First-principles data

Experimentally, HfAu2 (I4/mmm) has a = 3.52 Å (MoSi2 type). HfAu₂ (space group I4/mmm) was studied in PBE0, where its lattice parameter a equals 3.555 Å and its c-axis length equals 8.717 Å.
TlBiS₂ (space group R3̄m) was studied in r2SCAN, corrected for spin-orbit coupling, where its formation energy equals -0.4 eV/atom.
As measured, ZrAl3 (I4/mmm) has a volume of 17.34 Å³/atom (diffraction). D023 ZrAl3 (space group I4/mmm) was studied in DFT (PBEsol), where its atomic volume equals 17 A^3/atom.
When MnSe2 (Pa-3) is measured, a = 6.42 Å (pyrite). Within MS2, pyrite-type MnSe₂ (space group Pa3̄) is found to have a lattice parameter a of 6.354 Å.